At the HSE06 level, cubic WO₂ (space group Fm3̄m, no. 225) shows an atomic volume of 9.7 A^3/atom. Experiment gives WO2 (P21/c) a volume of 11.09 Å³/atom (diffraction). According to r2SCAN, tetragonal Ti₅Ru (space group P4/mmm, no. 123) has an atomic volume of 16.3 A^3/atom. At the AM05 level, tetragonal Ni₅GeSi (space group P4/mmm, no. 123) shows an atomic volume of 11.4 A^3/atom. According to HISS, monoclinic Y₄Se₃STe₂ (space group C2, no. 5) has an atomic volume of 31.6 A^3/atom. According to PBEsol, tetragonal Ti₃W₅ (space group I4̄m2, no. 119) has an atomic volume of 15.6 A^3/atom. At the HSE06 level, Fe5Pt (space group Cmmm) shows an atomic volume of 13.1 A^3/atom. At the BLYP level, tetragonal Cu₂ScAlSe₄ (space group I4̄2m, no. 121) (+1% equibiaxial strain in (001)) shows an atomic volume of 25.0 A^3/atom. According to mBEEF, Cs2Sr2PBi (space group P4mm) (+1.5% biaxial strain in the (100) plane) has an atomic volume of 46.3 A^3/atom. At the r2SCAN level, monoclinic Ga₂S₂Te (space group Cc, no. 9) (-3% uniaxial strain parallel to [100]) shows an atomic volume of 25.6 A^3/atom. At the LDA level, tetragonal PdCuIn₂ (space group P4/mmm, no. 123) shows an atomic volume of 16.3 A^3/atom. According to PBEsol, orthorhombic InTe (space group Immm, no. 71) has an atomic volume of 29.0 A^3/atom. As measured, InTe (Fm-3m) has a volume of 29.22 Å³/atom (diffraction). According to HSE06, TiRhSi (space group P63/mmc) has an atomic volume of 13.8 A^3/atom.